Computed values

crystal, space group, case, observed, theory, remark, top optical phonon [cm⁻¹]
10H-carborundum, "P3m1, no. 156", +1.2% biaxial strain in the (0001) plane, "unstrained SiC (3-layer polytype, F-43m): highest zone-centre phonon 795 cm⁻¹ (Raman)", DFT-PBEsol, without LO-TO splitting, 930